* cubic ZnSe: r2SCAN bulk elastic modulus 66 GPa [experiment: bulk modulus 64 GPa]
* hexagonal CrH (space group P6_3/mmc, #194): r2SCAN+rVV10 bulk elastic modulus 92 GPa [experiment: bulk modulus 248 GPa (298 K, DAC XRD compression)]
* α-SnSe (space group Pnma, #62): PBE0, Reuss's bound, as under hydrostatic pressure bulk elastic modulus 22 GPa [experiment: bulk modulus 39.8 GPa (GeS-type orthorhombic (Phase I), powder, 300 K, EOS fit to synchrotron XRD P-V data)]
* antifluorite Mg2Sn (space group Fm-3m): r2SCAN+D4 bulk elastic modulus 47 GPa [experiment: bulk modulus 41.66 GPa (298 K, adiabatic)]
* rock-salt SnTe: r2SCAN bulk elastic modulus 44 GPa [experiment: bulk modulus 43.5 GPa (cubic, 300 K)]
* B6O (space group R-3m): r2SCAN0 bulk elastic modulus 247 GPa [experiment: bulk modulus 223 GPa (ceramic, 298 K, with <1% boron, extrapolated to zero porosity)]
* CeB6 (space group Pm-3m): LDA bulk elastic modulus 188 GPa [experiment: bulk modulus 168 GPa (CsCl-type)]
* antifluorite Be2C: r2SCANh bulk elastic modulus 210 GPa
* pyrite-type NiS2 (space group Pa-3, #205): RPBE bulk elastic modulus 80 GPa [experiment: bulk modulus 109 GPa (vaesite, linear P-V fit to 4 GPa, static compression)]
* H-phase Ti2CS: PBE0 bulk elastic modulus 199 GPa [experiment: bulk modulus 191 GPa (MAX phase)]
* rock-salt RbI (space group Fm-3m, #225): r2SCAN+rVV10 bulk elastic modulus 13 GPa [experiment: bulk modulus 10.5 GPa (rock-salt)]
* dwornikite (NiSO4·H2O): HSEsol bulk elastic modulus 71 GPa [experiment: bulk modulus 60 GPa (monoclinic kieserite type (alpha), high-pressure crystallography)]
* Ca4GdO(BO3)3 (space group Cm, #8): rev-vdW-DF2 bulk elastic modulus 103 GPa
* Zr2SnC MAX phase: r2SCAN0 bulk elastic modulus 141 GPa
* ZrW2O8 (space group P213): BLYP bulk elastic modulus 84 GPa [experiment: bulk modulus 74.5 GPa (alpha, cubic, 300 K, resonant ultrasound)]
* zinc-blende InSb (space group F-43m, #216): BLYP bulk elastic modulus 29 GPa [experiment: bulk modulus 46 GPa (zincblende)]
* antifluorite Be2B (space group Fm-3m): r2SCAN0 bulk elastic modulus 151 GPa [experiment: bulk modulus 126 GPa (ceramic, ultrasonic velocity)]
* GdB6 (space group Pm-3m, #221): vdW-DF-cx bulk elastic modulus 170 GPa [experiment: bulk modulus 190 GPa (single crystal, 298 K, X-ray compression)]
* Nb2CAs MAX phase (space group P6_3/mmc, #194): AM05 bulk elastic modulus 224 GPa [experiment: bulk modulus 224 GPa (295 K, synchrotron X-ray diffraction in a diamond anvil cell to 41 GPa)]
* hcp Cd (space group P63/mmc): rev-vdW-DF2, Reuss's bound, as under hydrostatic pressure bulk elastic modulus 44 GPa [experiment: bulk modulus 46.7 GPa (hcp)]
* pyrite FeS2 (space group Pa-3, #205): HSE06 bulk elastic modulus 133 GPa [experiment: bulk modulus 140 GPa (pyrite, 298 K)]
* K2Hg(CN)4 (space group Fd-3m): optB88-vdW bulk elastic modulus 19 GPa
* hexagonal La2O3: LAK bulk elastic modulus 118 GPa [experiment: bulk modulus 113 GPa (A-type hexagonal)]
* PbCrO4 (space group P2_1/c, #14): LDA bulk elastic modulus 62 GPa [experiment: bulk modulus 57 GPa (powder, 295 K, X-ray diffraction in a diamond cell)]